Computed values

* MgYAu2Ga2 in P-3m1: r2SCAN meta-GGA cell volume per atom 19.3 Å³/atom
* ZnTe in F-43m: rMS-RPBEl cell volume per atom 29.2 Å³/atom; vs measured: volume = 28.08 Å³/atom (diffraction)
* Ca4MgTe5 in R-3m: PET-OMAD-S (machine-learned potential) formation energy -1.49 eV per atom
* CsRbCd2P2 in P4mm: DFT (PBEsol) C13 13.23 GPa, C33 26.65 GPa, C44 11.05 GPa, ν (Hill average) 0.233, polycrystalline longitudinal sound velocity 2.997 km/s, aggregate shear-wave velocity V_S 1.769 km/s